First-principles data

| formula | symmetry | system | functional | V/N [Å3/atom] | experiment |
|---|---|---|---|---|---|
| Sc1 Si2 V1 | Pmc21, orthorhombic | - | DFT-PBE | 15.4 | - |
| V6GaGe | Pm-3 | +1% biaxial strain in the (001) plane | DFT-PBEsol | 13.3 | - |
| β-trisilicon tetranitride | P63/m, hexagonal | (10-10)-plane biaxial strain: +1% | DFT-PBEsol | 10.7 | unstrained Si3N4 (P63/m): volume 10.40 Å³/atom (295 K, diffraction) |
| AgGaTe2 (silver gallium ditelluride) | I-42d, tetragonal | - | DFT-PBEsol | 29.8 | volume 29.51 Å³/atom (diffraction) |
| Mo1 N2 V1 | P-3m1, trigonal | - | DFT-PBE | 9.4 | - |
| B1 In1 N4 Sc2 | P2/m, monoclinic | - | DFT-PBE | 13.3 | - |
| PbSe | Cmcm | +1.2% uniaxial strain along [100] | rev-vdW-DF2 | 28.8 | unstrained PbSe (Fm-3m): volume 28.67 Å³/atom (298 K, diffraction) |
| ZrHf2C2Si | P3m1 | -3.6% biaxial strain in the (0001) plane | DFT-PBEsol | 13.8 | - |